AlB5As6 [Amm2] by GFN1-xTB (tight binding) → volume 17.4 Å^3/atom
Si2GeSn [Pmm2] by DFT-PBEsol → volume 23.9 Å^3/atom
Pb2SrZr3O9 [P4/mmm] by DFT-PBE → volume 14.6 Å^3/atom
In3Al2P5 [R3m], uniaxial [0001] strain of +0.8% by GFN1-xTB (tight binding) → volume 24.5 Å^3/atom
NiO [R-3m] by LDA+U → volume 8.6 Å^3/atom [experiment: NiO (Fm-3m): volume 9.08 Å³/atom (diffraction)]
Sr2NbZrO6 [P4/mmm] by DFT-PBEsol → volume 13.5 Å^3/atom
Mn3Fe3Ga2 [C2/m] by DFT-PBEsol → volume 11.6 Å^3/atom
Bi4Se3Te3 [Pm], +0.5% biaxial strain in the (001) plane by GFN1-xTB (tight binding) → volume 27.4 Å^3/atom
WPO5 [Pnma] by DFT-PBEsol → volume 14.2 Å^3/atom [experiment: WPO5 (Pna21): volume 13.67 Å³/atom (diffraction)]
Cu2NiSn [Amm2], +2% biaxial strain in the (001) plane by SevenNet-0 (machine-learned potential) → volume 14.0 Å^3/atom [experiment: unstrained Cu2NiSn (Fm-3m): volume 13.26 Å³/atom (diffraction)]
Pt6Ge2Si [P-62m], -1% uniaxial strain along [1-100] by DFT (LDA) → volume 14.7 Å^3/atom
Nb2W2Mo [Cm], +1.5% biaxial strain in the (001) plane by PET-OMat-S (machine-learned potential) → volume 17.0 Å^3/atom
cubic PbMoO3 by PET-MAD-S 1.6 (machine-learned potential) → volume 12.7 Å^3/atom
Sn4SiC3 [Pmm2], 2 GPa by rVV10 → volume 18.9 Å^3/atom
Ba2NdIn [Fm-3m] by DFT-PBE → volume 41.4 Å^3/atom
CoGe [Pm-3m] by DFT (LDA) → volume 11.5 Å^3/atom